Computed values

crystal	symmetry	functional	result	measured
ordered Ga2Se0.5S2.5	Pmm2	DD-RSH-CAM with spin-orbit coupling	calculated minimum direct energy gap less the fundamental gap with the dielectric-dependent range-separated hybrid DD-RSH-CAM 0.00 eV	-
Sr2MnTeO6	I4/m	r2SCAN+U	density 5.79 g/cm3; ΔE vs. competing phases -36 meV/atom	-
Ra2PaSbO6	R-3	HSE06	calculated band-gap energy 3.22 eV	-
RbCuCd3S4	R3m	HSE06	calculated Eg (direct) 1.13 eV	-
beta-PrZnPO	R-3m	PBE	mean atomic volume 18.4 Å³ per atom	-
Hg2PtF6	I4/mmm	HSE06	calculated band-gap energy 2.78 eV	-
TaB	Fm-3m	PBE	mean atomic volume 12.1 Å³ per atom	TaB (Cmcm): volume 11.21 Å³/atom (diffraction)
Fe2GaVO6	R3	r2SCAN+U	maximum local magnetic moment 3.94 μ_B; magnetic polarization J 0.93 T; E(lowest non-FM order) − E(FM) -118 meV per magnetic atom	-